We ran r²SCAN on a Se_Cl center (site 1 of 6) in Cl₃KTc [Cc] (1 in 24) and found that its unit cell dimension a is 8.430 Å, its lattice constant b is 14.09 Å, its c is 8.751 Å, its ⟨dNN⟩ (dopant site, 2-fold coordination) is 2.440 Å and its relative variation of the volume per atom is 0.433 %.
We ran HSE06 on a Cl₆CsMnV(11-20) slab [P312] (12.6 Å film) and found that its calculated energy band gap is 2.61 eV.
When a Fe_Ni center (6-fold site) in AlHfNi [P-62m] (1 in 9) is calculated with HSE06 (remark: doubtful: it includes the strain energy of another functional's geometry), the ΔE_sub is 2.61 eV.
We ran vdW-DF-cx on a (0001)-oriented film of Au₃Cu (about 12 Å thick ({0001} on the underlying hexagonal axes), with Pd for the outermost Au) and found that its vacuum work function is 5.19 eV.
We ran revTPSS on MoN₃Y [P2₁/m] (remark: doubtful: it includes the strain energy of another functional's geometry) and found that its heat of formation is -0.86 eV per atom.
We ran HSE06 on a P_Se center (site 2 of 2) in Ge₃Se₂Te [P3m1] (1 in 8) (remark: doubtful: it includes the strain energy of another functional's geometry) and found that its ΔE_sub is 1.06 eV.
When Bi₂O₆SrZr [R3] is calculated with PBEsol, the me* is 0.85 mₑ.
We ran TASK on an AlInO₃(100) slab [Pnma] (10.5 Å film) and found that its electron affinity χ is 3.44 eV.
When a neutral Sb vacancy in Hf5Co2Sb [Fmmm] (32-atom cell) is calculated with PBEsol (remark: doubtful: it relaxed to a cell whose proportions differ from the given one's by over 8%), the D(E) averaged from about 0.4 eV below to about 0.4 eV above EF is 1.143 states/eV per atom.
We ran r²SCAN on Ge₅Si₈Sn₃ [P3m1] and found that its unit cell dimension a is 4.032 Å and its c is 26.65 Å.
When the (010) surface of MgAgInSe3 [Cm] (8.5 Å film) is calculated with optB88-vdW, the ionization potential is 5.87 eV.
When I₄STl₆ [P4/mnc] is calculated with r²SCAN, the unit cell dimension a is 9.314 Å and the c is 9.850 Å. In the lab, I4STl6 (P4/mnc) shows a = 9.176, c = 9.588 Å (293 K, diffraction).